| formula | symmetry | functional | average volume per atom [A^3/atom] | observed |
|---|---|---|---|---|
| La2O3 | R-3c, No. 167 | GGA-PBEsol | 17.1 | La2O3 (Ia-3): volume = 18.62 Å³/atom (diffraction) |